Computed values

Within DFT (r2SCAN), SnLi10P2S12 (P4_2mc, No. 105) is found to have an electron effective mass of 0.46 electron masses.
Within DFT-PBEsol, HfMoZr4N6 (Pm) (-1.2% uniaxial strain along [001]) is found to have a volume of 11.3 Å³ per atom.
Within DFT-PBEsol, Cd8S3O2SeTe2 (Pmm2, No. 25) is found to have a reflectance at 589 nm of 23.58 %, a refractive index at 589 nm of 2.818, an extinction coefficient at 589 nm of 0.415, a refractive index at 193 nm of 1.752 and an extinction coefficient at 193 nm of 1.842.
LaTaO4 (lanthanum tantalate) (Pbca, No. 61) ((001) plane strained biaxially by +2.4%, remaining dimensions unchanged) was studied in DD-r2SCANH, where its computed band gap equals 5.32 eV.
CoSrSb (P6_3/mmc, No. 194) was studied in SevenNet-0 (machine-learned potential), where its volume equals 25.9 Å³ per atom.
Within PET-MAD-S 1.6 (machine-learned potential), PbCuAu2Te4 (I-42m, No. 121) (remark: without LO-TO splitting) is found to have a highest zone-center phonon of 178 cm⁻¹.
Measurements on unstrained Co2Ta (Fd-3m) find a volume of 12.59 Å³/atom (diffraction). Co2Ta (Fd-3m, No. 227) (-1.5% biaxial strain parallel to (001)) was studied in DFT (r2SCAN) (remark: doubtful), where its volume equals 12.7 Å³ per atom.
Within DFT (LDA), CuRuMoW (Pmm2, No. 25) (pressure: 10 GPa) is found to have a density of states within about 0.2 eV of the Fermi level of 0.724 states/eV per atom and a mean Fermi velocity of 4.071 10⁵ m/s.
Co2RhIr3W4 (C2, No. 5) was studied in MACE-MPA-0 (machine-learned potential), where its volume equals 14.3 Å³ per atom.
Cs4Au2PBi (Amm2) was studied in DFT (r2SCAN), where its volume equals 40.1 Å³ per atom.
When MgMoO4 (C2/m) is measured, the formation enthalpy is -329.9 kcal/mol (298 K). MgMoO4 (magnesium molybdate) (P4/nbm, No. 125) was studied in DFT (r2SCAN), where its formation energy equals -2.43 eV per atom.
Cd2Pd5Ag (I4/mmm, No. 139) was studied in DFT (LDA), where its computed band gap equals 0.00 eV.
Within HISS+SOC, Li2Au2La (I4/mmm, No. 139) (+1.6% biaxial strain parallel to (001)) is found to have a density of states within about 0.2 eV of the Fermi level of 0.428 states/eV per atom.
PtCo4Ti5 (P4/mmm, No. 123) was studied in EAM (force field) (remark: doubtful: it relaxed to a cell whose proportions differ from the given one's by over 8%; without LO-TO splitting), where its highest zone-center phonon equals 298 cm⁻¹.
C38H22 (P2_1/c, No. 14) (pressure: 0.5 GPa) was studied in PBEsol+D3 (remark: doubtful), where its electron effective mass equals 3.22 electron masses.
ordered In0.5Ga0.5P0.5Sb0.5 (P3m1, No. 156) was studied in WC, where its density of states within about 0.2 eV of the Fermi level equals 0.156 states/eV per atom and its mean Fermi velocity equals 3.364 10⁵ m/s.